| formula | symmetry | case | theory | remark | calculated energy gap [eV] | lab value |
|---|---|---|---|---|---|---|
| molybdenum(IV) telluride | - | 2D sheet | MS2 | - | 1.23 | - |
| W4Se7Te | P3m1 | +1.5% biaxial strain in the (0001) plane | PBE+D3(BJ) | - | 0.63 | - |
| cubic BaSnO3 | Pm-3m | +3% biaxial strain in the (111) plane, other dimensions held | r2SCAN | - | 0.76 | unstrained BaSnO3 (cubic perovskite, Pm-3m): band gap 3.0 eV (indirect, approximate) |
| trigonal ScTlMo2O8 | No. 164 | +2.4% uniaxial strain along [0001] | PBEsol | - | 3.63 | - |
| tetragonal CaAu2Si2 | No. 139 | - | MS2 | - | 0.00 | - |
| tetragonal As2S2Te | No. 109 | - | HSE06@PBE | - | 1.99 | - |
| tetragonal Ba3Sn2Te7 | No. 139 | at 2 GPa | PBEsol | - | 0.00 | - |
| hexagonal WMoS4 | No. 187 | +2% uniaxial strain along [1-100], other dimensions held | GFN1-xTB (tight binding) | doubtful: it relaxed to a cell whose proportions differ from the given one's by over 8% | 0.73 | unstrained WMoS4 (alloy, P63/mmc): band gap 1.4 eV (photoluminescence at ambient conditions) |
| monoclinic ditantalum pentoxide | No. 12 | -0.8% uniaxial strain along [010] | HSE06@PBE | - | 5.02 | unstrained Ta2O5 (phase not stated): band gap 3.9 eV |
| cubic Sn4SeS3 | No. 221 | on the lattice of Cd4SeS3 | r2SCAN | - | 0.00 | SnS0.75Se0.25 (alloy, orthorhombic, Pnma): smallest direct gap 1.2 eV (film, UV-Vis transmission) |
| trigonal YGe2SbTe5 | No. 156 | +2.4% uniaxial strain along [0001], other dimensions held | r2SCAN | - | 0.61 | - |
| trigonal TaSn2Se6 | No. 164 | on the lattice of VSn2Se6 | PBE | - | 0.00 | - |